DFT results

According to PBEsol, Mg2Cd3Se2Te3 (Imm2) (at 2 GPa) has an atomic volume of 29.9 Å³/atom. At the r2SCAN level, monoclinic Cu2Al intermetallic (P2_1/m) shows an atomic volume of 12.4 Å³/atom. At the r2SCAN level, orthorhombic YRhAuIn intermetallic (Pmmm) shows an atomic volume of 19.6 Å³/atom. At the r2SCAN level, Zn4SSe3 (P3m1) shows an atomic volume of 21.9 Å³/atom. At the HSE06 level, rhombohedral barium telluride (BaTe) (R3m) shows an atomic volume of 43.8 Å³/atom. Experimentally, BaTe (Fm-3m) has a volume of 42.62 Å³/atom (diffraction). According to OFR2, rock salt AlAs (Fm-3m) has an atomic volume of 18.1 Å³/atom. Experimentally, AlAs (F-43m) has a volume of 22.67 Å³/atom (diffraction). According to HSE06+D3, rhombohedral BaSeSO6 (R3) (biaxial ε∥ = +0.8%, (0001) plane) has an atomic volume of 23.1 Å³/atom. At the HISS level, ZrTaAu8 (Cmmm) shows an atomic volume of 17.9 Å³/atom.